First-principles data

crystal & symmetry & case & method & remark & result & experiment \\
\hline
CuPt-ordered GaInSb$_2$ & R3m, no. 160 & under biaxial strain of +1% in the (11$\bar{2}$0) plane & DFT-PBEsol & - & near-Fermi-level density of states (DOS, window half-width ≈ 0.2 eV) 0.029 states/eV per atom; strain-induced change in total energy 1.799 meV per atom; average of the two in-plane principal stresses (tension taken as positive) 0.908 GPa & - \\
AsSbSTe$_2$ & R3m, no. 160 & - & DFT (LDA) & - & volume per atom 25.7 Å³ per atom & - \\
BaK$_3$Se$_2$Br & P4/mmm, no. 123 & - & rev-vdW-DF2 & without LO-TO splitting & highest Γ-point phonon frequency 139 cm^-1 & - \\
yttria & Pbcn, no. 60 & in the unit cell of In$_2$O$_3$ & DFT-PBEsol & - & average distance from each atom to its closest neighbor 2.150 Å; ⟨d⟩ from the Y site to its 6 NNs 2.202 Å & - \\
Y2CoGa8 & P4/mmm & - & DFT (LDA) & - & lattice constant a 4.124 Å; cell length c 10.86 Å; volumetric mass density 7.144 g/cm^3; average distance from each atom to its closest neighbor 2.687 Å; shortest Co nearest-neighbour distance 2.417 Å; longest Co–neighbour distance in the first coordination sphere 2.417 Å & a = 4.226, c = 11.04 Å (Ho2CoGa8 type) \\
In2SeS & P-6m2 & - & rev-vdW-DF2 & - & volume per atom 28.4 Å³ per atom & - \\
tantala & Cmmm, no. 65 & +2.25% biaxial strain parallel to (001), zero out-of-plane strain & revPBE & - & strain-induced change in total energy 22.53 meV per atom; average of the two in-plane principal stresses (tension taken as positive) 10.58 GPa & - \\
BiSnSbS$_4$ & I$\bar{4}$m2, no. 119 & - & DFT-PBEsol & - & volume per atom 24.8 Å³ per atom & - \\
Y$_2$AuAgO$_4$ & P$\bar{6}$m2, no. 187 & - & DFT-HSE06 & - & theoretical minimum vertical band gap 3.635 eV & - \\
ZrHf$_3$O$_8$ & Pmm2, no. 25 & under biaxial strain of +1.6% in the (100) plane & DFT-PBE & - & theoretical minimum vertical band gap 4.403 eV & - \\
cesium hexafluoroarsenate & R$\bar{3}$, no. 148 & - & DFT-PBE & doubtful & lattice constant a 8.044 Å & a = 7.723 Å (single crystal, single-crystal X-ray diffraction) \\
WZrSiN & R3m, no. 160 & - & r2SCAN+SOC & - & near-Fermi-level density of states (DOS, window half-width ≈ 0.2 eV) 0.569 states/eV per atom; Fermi-surface average of v$_F$ 3.636 10⁵ m/s & - \\
SnGeHf2O8 & Cmm2 & at 6 GPa & DFT-PBE & - & theoretical minimum vertical band gap 2.528 eV & - \\
ZnNi & Pm$\bar{3}$m, no. 221 & in the unit cell of AgZn & DFT-PBEsol & without LO-TO splitting & highest Γ-point phonon frequency 122 cm^-1 & - \\
AlCuTi$_2$ & P4/mmm, no. 123 & - & LAK & - & near-Fermi-level density of states (DOS, window half-width ≈ 0.2 eV) 1.117 states/eV per atom; Fermi-surface average of v$_F$ 3.030 10⁵ m/s & - \\
MoNaSO & R3m, no. 160 & under biaxial strain of +2% in the (0001) plane & r2SCAN+D3(BJ)-ATM & - & theoretical bandgap energy 0.00 eV & - \\
Ga$_4$Ni$_3$Pt & R3, no. 146 & - & MACE-MPA-0 (machine-learned potential) & - & heat of formation -0.47 eV/atom & - \\
Sb$_2$Te$_2$S & R3m, no. 160 & - & PBE+D3(BJ) & - & compression modulus 42 GPa & - \\
SnHfS$_2$Se$_2$ & - & two-dimensional (2D) nanosheet & DFT-PBE & - & lattice constant a 3.720 Å; length of lattice vector b 6.606 Å; average distance from each atom to its closest neighbor 2.590 Å; height difference Δz between the highest and lowest atoms 3.088 Å; shortest Sn nearest-neighbour distance 2.620 Å; longest Sn–neighbour distance in the first coordination sphere 2.809 Å & - \\
rutile NiF2 & P42/mnm & +1.6% biaxial strain in the (001) plane & PBE+U & - & CBM effective mass 0.49 m0 & - \\
HfSSe & P2$_1$/m, no. 11 & - & PBE+D3(BJ) & - & volume per atom 23.0 Å³ per atom & - \\
Li6CS & P-6m2 & - & PET-OMat-S (machine-learned potential) & - & compression modulus 39 GPa & - \\
Sn$_3$Mg$_5$K$_2$ & I4/mmm, no. 139 & - & DFT-PBEsol & doubtful & near-Fermi-level density of states (DOS, window half-width ≈ 0.2 eV) 0.236 states/eV per atom & - \\
ZrCu & Cm, no. 8 & under biaxial strain of -2% in the (010) plane & DFT-PBEsol & - & near-Fermi-level density of states (DOS, window half-width ≈ 0.2 eV) 1.013 states/eV per atom; strain-induced change in total energy 8.438 meV per atom; average of the two in-plane principal stresses (tension taken as positive) -3.982 GPa & - \\